Calculations on the (11-20) surface of ScInSe2 (R-3m) (3.9 Å film) with TASK yield a valence band maximum below the vacuum level of 5.8 eV.
With DFT (PBEsol), we obtain for the (11-20) facet of hexagonal BaAgBi intermetallic (P63/mmc, #194) (4.9 Å film) a valence band maximum below the vacuum level of 3.7 eV.
Calculations on the (100) facet of tetragonal BeAg2SnSe4 (beryllium silver tin selenide) (I-4, #82) (8.8 Å film) with r2SCAN meta-GGA yield a valence band maximum below the vacuum level of 5.1 eV.
With AM05, we obtain for the (100) surface of LiAuS2 (C2/m) (6.7 Å film) a valence band maximum below the vacuum level of 6.0 eV.
With HSE06 hybrid DFT, we obtain for the (010) facet of orthorhombic RbC (rubidium carbide) (Pnma, #62) (7.0 Å film) a valence band maximum below the vacuum level of 3.9 eV.
Calculations on the alpha-CuAlBr4(101) surface (5.0 Å film) with HSE12 yield a valence band maximum below the vacuum level of 7.6 eV.
Calculations on a (100)-oriented film of Na4InBr5 (sodium indium bromide) (about 14 Å thick ({310} on the underlying cubic axes), with Ag for the outermost Na) with optB88-vdW yield a valence band maximum below the vacuum level of 4.8 eV.
With N12, we obtain for an ultrathin sheet of monoclinic HfPt4S4Se6 (C2/m, #12) (2 layers) a valence band maximum below the vacuum level of 5.2 eV.
With mTASK, we obtain for an ultrathin sheet of monoclinic In2Te5 (indium telluride) (C2/m, #12) (1 layer) a valence band maximum below the vacuum level of 5.2 eV.
With sX-LDA, we obtain for the hexagonal AcAt3(0001) surface (P63/m, #176) (12.3 Å film) a valence band maximum below the vacuum level of 6.4 eV.
Measurements on PbTe (Fm-3m) find an ionisation energy of 5 eV (sum of gap and electron affinity). With r²SCAN+rVV10, we obtain for the rock-salt PbTe(110) surface (Fm-3m, #225) (6.8 Å film) a valence band maximum below the vacuum level of 4.6 eV.
With r²SCAN+D3(BJ), we obtain for an ultrathin sheet of monoclinic At2Br (C2, #5) (2 layers) a valence band maximum below the vacuum level of 6.1 eV.
Calculations on the monoclinic Ga3P2As(010) surface (Cc, #9) (11.7 Å film) with DFT-LDA yield a valence band maximum below the vacuum level of 5.3 eV.
Calculations on the tetragonal BeTl2SiTe4(100) surface (I-42m, #121) (4.2 Å film) with DFT (PBEsol) yield a valence band maximum below the vacuum level of 5.2 eV.
Calculations on the (10-11) facet of rhombohedral MgHfO3 (magnesium hafnium oxide) (R-3, #148) (8.7 Å film) with DFT (PBEsol) yield a valence band maximum below the vacuum level of 6.3 eV.
When Cu2SnS3 (Cc) is measured, the ionisation energy is 5.18 eV (powder, photoemission yield spectroscopy). With DFT (PBEsol), we obtain for the (010) facet of orthorhombic Cu2SnS3 (copper tin sulfide) (Fdd2, #43) (11.4 Å film) a valence band maximum below the vacuum level of 4.9 eV.